| Formula | Space group | Case | Theory | Remark | Result | experiment |
|---|---|---|---|---|---|---|
| tetragonal MnNi3 | P4/mmm, #123 | -1.6% axial strain in the [001] direction | PBE | - | mean atomic volume 11.1 Å^3/atom | unstrained MnNi3 (Pm-3m): volume = 11.60 Å³/atom (diffraction) |
| trigonal In3GaSe3S | P3m1, #156 | (0001)-plane biaxial strain: -0.8% | PBE+D3(BJ) | - | conduction-band effective mass 0.10 mₑ | - |
| trigonal HfNb5CN5 | P3m1, #156 | - | r2SCAN | - | electronic density of states near the Fermi level (within about 0.4 eV) 0.373 states/eV per atom | - |
| HfNiGe2Si2 | C2 | at 5 GPa | r2SCAN | - | mean atomic volume 14.8 Å^3/atom | - |
| orthorhombic Ba2SrTi3O9 | Cmmm, #65 | -1.2% axial strain in the [100] direction | r2SCAN | - | distance from Ti to its farthest first-shell neighbor 1.995 Å; average transverse strain 0.279 % | - |
| B2 MnPd | Pm-3m, #221 | - | WC | - | electronic density of states near the Fermi level (within about 0.4 eV) 0.601 states/eV per atom; highest spin magnetic moment among all atomic sites 3.899 μ_B | MnPd (CuAuI type, P4/mmm): ordered moment = 4.4 μB (for Mn, 298 K, neutron diffraction) |
| rhombohedral Zr4WSi5 | R-3m, #166 | pressure: 6 GPa | r2SCAN | - | electronic density of states near the Fermi level (within about 0.2 eV) 0.286 states/eV per atom | - |
| rhombohedral Gd2Mn3Fe12Cu2 | R-3m, #166 | - | PBE+U | - | highest spin magnetic moment among all atomic sites 7.000 μ_B | - |
| cubic PtAu | Pm-3m, #221 | - | PBEsol | - | electronic density of states near the Fermi level (within about 0.2 eV) 0.713 states/eV per atom; mean Fermi speed 4.606 10⁵ m/s; total energy with respect to the Pm structure 64.52 meV per atom | - |
| monoclinic MnZn3P2O9 | C2/m, #12 | - | r2SCAN | - | magnetic moment 0.00 Bohr magnetons per atom | - |
| monoclinic In3BN4 | Pm, #6 | - | PBEsol | without LO-TO splitting | maximum zone-center phonon frequency (no LO-TO splitting) 1004 cm-1 | - |
| trigonal Al5GaN4As2 | P31m, #157 | - | PBEsol | without LO-TO splitting | maximum zone-center phonon frequency (no LO-TO splitting) 719 cm-1 | - |
| tetragonal TiAl2 | I4/mmm, #139 | - | PBEsol | - | theoretical bandgap energy 0.00 eV | - |
| SrCaRu2O6 | Amm2 | +1.6% uniaxial strain along [001], other dimensions held | MACE-MPA-0 (machine-learned potential) | - | E_strain 1.921 meV per atom; uniaxial stress σ (positive in tension) 3.173 GPa | - |
| orthorhombic strontium stannate (SrSnO3) | Cmcm, #63 | - | PBEsol+D3(BJ) | - | total energy with respect to the Imma structure 43.96 meV per atom | - |
| AgCuCoSn | Pmm2 | +4.5% shear strain between [010] and [100] | PET-MAD-S 1.6 (machine-learned potential) | - | E_strain 4.333 meV per atom; stress in shear 2.068 GPa | - |
| CrPS4 | - | sheet | r2SCAN+rVV10 | - | magnetic moment 0.50 Bohr magnetons per atom | - |
| Cd3F2Br4 | I4/mmm | - | PBEsol | doubtful: it includes the strain energy of another functional's geometry | formation enthalpy -1.22 eV per atom | - |
| monoclinic Sn2Ge3Si7 | Cm, #8 | - | PBEsol | - | formation enthalpy 0.10 eV per atom | - |
| CoFeF4 | Cmmm | - | SevenNet-0 (machine-learned potential) | - | softest optical mode frequency at q = 0 (negative if unstable) 60.86 cm-1 | - |
| hexagonal ScY6Li | P-6m2, #187 | - | PET-MAD-S 1.6 (machine-learned potential) | - | formation enthalpy 0.10 eV per atom | - |
| rhombohedral manganese(II) oxide (MnO) | R-3m, #166 | - | SCAN | - | highest spin magnetic moment among all atomic sites 4.445 μ_B | ordered moment = 4.61 μB (for Mn, 2 K, neutron powder diffraction) |
| trigonal Ti2SnCN2 | P3m1, #156 | - | PBE | - | electronic density of states near the Fermi level (within about 0.2 eV) 0.247 states/eV per atom | - |
| orthorhombic SnSi2CGe2 | Imm2, #44 | (100)-plane biaxial strain: +1.2% | MACE-MPA-0 (machine-learned potential) | - | mean atomic volume 19.8 Å^3/atom | - |